B3PW91 run on ZnGaNO [Pmc21], on the lattice of ZnAlNO finished: calculated smallest direct gap = 3.232 eV
DFT-HSE06 run on AgYSSe [R3m, No. 160], keeping the NaYSSe lattice finished: calculated band gap = 2.6 eV
DFT (LDA) run on ordered Ti0.75Zr0.25Ru [Pmmm, No. 47] finished: volume = 15 Å³ per atom
DFT-PBEsol run on α-Sr2VO4 [I4/mmm, No. 139] finished: density of states within about 0.2 eV of the Fermi level = 0.331 states/eV per atom, spin polarisation near the Fermi level = 83.20 %, largest spin moment on one atom = 0.605 μB
AM05 run on MoCo3 [Pmmn, No. 59] (remark: doubtful: it includes the strain energy of another functional's geometry) finished: energy of formation = -0.1 eV per atom [expt.: MoCo3 (P63/mmc): formation enthalpy -21.2 kJ/mol (298 K, solid-electrolyte emf data)]
DFT-HSE06 run on RuAl5 [P-3m1, No. 164] finished: energy of formation = -0.2 eV per atom
r2SCAN+SOC run on ordered PdIn0.5Ga0.5 [Cmmm, No. 65] finished: calculated band gap = 0.0 eV
DFT-PBEsol run on Rb3OBr [Pm-3m, No. 221] finished: elastic constant C44 = 8.23 GPa, Poisson's ratio (Hill average) = 0.250, longitudinal speed of sound in a polycrystal = 3.058 km/s, transverse speed of sound in a polycrystal = 1.766 km/s, elastic Debye temperature = 183.1 K
HSE06+BSE run on BaLa2HfO6 [R3, No. 146] finished: refractive index at 589 nm with excitons = 2.121
HSE06+D3 run on InGaSSe2 [R3m, No. 160] finished: lattice constant a = 3.878 Å, lattice constant c = 28.53 Å, density = 5.021 g/cm³, mean distance to the nearest neighbour = 2.432 Å
DFT-PBEsol run on Ba2MgS2Br2 [I4/mmm, No. 139], biaxially strained by -1% in the (100) plane finished: volume = 28 Å³ per atom
PET-OMAD-S (machine-learned potential) run on ordered HfAuIn0.25Ga0.75 [P-43m, No. 215], P = 3 GPa finished: lowest optical phonon at the zone centre (negative if imaginary) = 81.40 cm⁻¹
DFT-PBEsol run on YCu [P63/mmc], on the lattice of YPt finished: lowest optical phonon at the zone centre (negative if imaginary) = 99.72 cm⁻¹
DFT-PBEsol run on A15 Nb3Te finished: energy of formation = -0.2 eV per atom
DFT-HSE06 run on ZrPtRuZn [F-43m, No. 216] finished: volume = 16 Å³ per atom
DFT-r2SCAN run on NaFeI4 [I-4, No. 82] finished: largest spin moment on one atom = 3.783 μB
PET-MAD-S 1.6 (machine-learned potential) run on WC-type MoN [P-6m2] finished: volume = 10 Å³ per atom [expt.: MoN (P63mc): volume 10.01 Å³/atom (diffraction)]
DFT-PBEsol run on ordered Hf0.75Ti0.25O2 [C2/m, No. 12], biaxially strained by -1.6% in the (001) plane finished: lowest optical phonon at the zone centre (negative if imaginary) = 69.20 cm⁻¹, mean electronic relative permittivity = 5.465, long-wavelength refractive index (mean over directions) = 2.338
DFT-PBEsol run on ordered CdS0.5Te0.5 [Pmn21, No. 31] finished: lowest optical phonon at the zone centre (negative if imaginary) = 31.60 cm⁻¹
r2SCAN+rVV10 run on CaInSCl [R3m, No. 160] finished: hole mass (harmonic mean over directions) = 0.801 m_e
r2SCAN+D3(BJ)-ATM run on CdSnZn2Te4 [I-4, No. 82] finished: mean electron mass = 0.22 electron masses
DFT (LDA) run on WNbS2Se2 [P3m1] finished: density of states within about 0.2 eV of the Fermi level = 0.486 states/eV per atom
DFT-PBEsol run on AcKSe2 [R-3m], -3% biaxial strain in the (0001) plane (remark: without LO-TO splitting) finished: top optical phonon = 155 cm⁻¹
SevenNet-0 (machine-learned potential) run on NiPtF6 [R-3], -0.75% biaxial strain in the (10-10) plane finished: volume = 13 Å³ per atom [expt.: unstrained NiPtF6 (R-3): volume 12.00 Å³/atom (diffraction)]
PBEsol+D3(BJ) run on BaAg2Si2 [I4/mmm] finished: density of states within about 0.2 eV of the Fermi level = 0.353 states/eV per atom
CAM-B3LYP run on Sn2TiS2Se4 [P-3m1, No. 164] finished: calculated smallest direct gap = 3.313 eV
DFT-PBEsol run on B19 WIr [Pmma], -1.5% biaxial strain in the (100) plane finished: density of states within about 0.2 eV of the Fermi level = 0.585 states/eV per atom, mean Fermi velocity = 6.135 10⁵ m/s, energy relative to the unstrained cell = 15.66 meV/atom, mean in-plane stress, positive in tension = -12.07 GPa
DFT-r2SCAN run on Tl2PdHgF6 [C2/m, No. 12] finished: lowest optical phonon at the zone centre (negative if imaginary) = 28.51 cm⁻¹, mean electronic relative permittivity = 3.815, long-wavelength refractive index (mean over directions) = 1.953
Stillinger-Weber (force field) run on ordered HgS0.6Te0.4 [I-4m2, No. 119] finished: lowest optical phonon at the zone centre (negative if imaginary) = 34.64 cm⁻¹
HSE06+D3(BJ) run on HfV2S4Se2 [P-3m1, No. 164] finished: largest spin moment on one atom = 1.216 μB
DFT-PBEsol run on Ni4NbWAl6 [C2/m, No. 12] finished: density of states within about 0.4 eV of the Fermi level = 0.586 states/eV per atom, shear modulus (Hill average) = 77.27 GPa, Young's modulus (Hill average) = 201.0 GPa, Poisson's ratio (Hill average) = 0.301, longitudinal speed of sound in a polycrystal = 6.210 km/s, transverse speed of sound in a polycrystal = 3.315 km/s
DFT-HSE06 run on Pb3CdS2Se2 [R3m, No. 160], +1.2% shear, axes [11-20] and [1-100] (remark: without LO-TO splitting) finished: top optical phonon = 235 cm⁻¹